Simulation summary

formula	symmetry	system	theory	remark	result	experiment
ZrO2	Pca21	-	DFT (PBEsol)	doubtful: it includes the strain energy of another functional's geometry	energy of formation -3.53 eV/atom	ZrO2 (phase not stated): formation enthalpy = -1097 kJ/mol (298 K)
orthorhombic HfO6Sr2Ti	Amm2	-0.8% (010) biaxial strain	DFT (PBEsol)	-	mean electron mass 1.78 m_e	-
In3Sb	Pmm2	-1.2% biaxial strain in the (100) plane	PET-OMAD-S (machine-learned potential)	doubtful: it relaxed to a cell whose proportions differ from the given one's by over 8%	volume 25.9 Å³/atom	-
tetragonal AgPt2Zn	P4/mmm	-	DFT (PBEsol)	doubtful	mean Fermi velocity 5.260 10⁵ m/s	-
cubic BrCs2F	Fm-3m	-	WC	-	computed band gap 4.87 eV	-
cubic GaN	-	-	vdW-DF-cx	-	Poisson's ratio (Hill average) 0.263; Vickers hardness (empirical estimate) 15.85 GPa; longitudinal speed of sound in a polycrystal 7.321 km/s; transverse speed of sound in a polycrystal 4.154 km/s; elastic Debye temperature 610.5 K	Knoop hardness = 1830 kgf/mm² (zincblende); GaN (P63mc): Poisson's ratio = 0.183 (298 K), transverse speed of sound = 4.44 km/s (from the single-crystal elastic constants), Debye temperature = 600 K (298 K); GaN (wurtzite, P63mc): longitudinal speed of sound = 8 km/s
Ti2MnFe	P4/mmm	-	PET-OMat-S (machine-learned potential)	-	volume 13.1 Å³/atom	-
trigonal CNNbV	P3m1	-	SCAN	-	density of states within about 0.2 eV of the Fermi level 0.501 states/eV per atom; mean Fermi velocity 3.582 10⁵ m/s	-
W	-	+2% biaxial strain in (001), no Poisson relaxation	DFT (PBEsol)	-	mean distance to the nearest neighbour 2.770 Å; shortest distance from W to its first shell of neighbours 2.770 Å; longest distance from W to its first shell of neighbours 2.770 Å	-
Sn2SiGeO8	Pmmm	+2% biaxial strain in the (001) plane	rigid-ion Morse (force field)	-	volume 10.7 Å³/atom	-
orthorhombic Br2Cl3Cs5	Cmmm	-	MACE-MPA-0 (machine-learned potential)	-	energy of formation -1.96 eV/atom	-
Hf2S2Se4Zr	-	nanosheet	HSE06@PBE	-	electron affinity 4.60 eV	-